First-principles data

Be3Ga (space group P-6m2) by LDA+SOC (remark: doubtful) => mean magnitude of the group velocity on the Fermi surface 11.74 10⁵ m/s
Ti2VTa2C5 (space group R-3m), +1.5% isotropic strain within the (0001) plane by GGA-PBE => density of states within about 0.2 eV of the Fermi energy 0.373 states/eV per atom, ΔE vs. the undeformed cell 8.321 meV/atom, mean in-plane normal stress in the tension-positive convention 8.429 GPa
GePbC2 (space group P3m1) by rev-vdW-DF2 => E_f 1.28 eV per atom
CsH2AsO4 (space group P21/m), -0.5% uniaxial strain along [100] by MACE-MPA-0 (machine-learned potential) => atomic volume 16.6 Å³/atom [observed: unstrained CsH2AsO4 (Fdd2): volume 15.72 Å³/atom (diffraction)]
Ru4HgPb (space group P-6m2) by WC (remark: doubtful) => magnetic moment 0.34 μB/atom
LuAgZnP2 (space group P3m1) by PET-MAD-S 1.6 (machine-learned potential) => minimum optical phonon frequency ω_min at the Γ point (imaginary modes negative) 74.44 cm⁻¹
Na5LiF6 (space group C2/m), -1.5% uniaxial deformation along [100], cell otherwise fixed by GGA-PBEsol => direction-averaged hole mass mh (harmonic mean) 2.507 m0, ΔE vs. the undeformed cell 0.845 meV/atom, stress along the uniaxial loading direction (positive for tension) -1.552 GPa
33R-SiC (space group R3m) by WC => atomic volume 10.5 Å³/atom [observed: SiC (P3m1): volume 10.33 Å³/atom (diffraction)]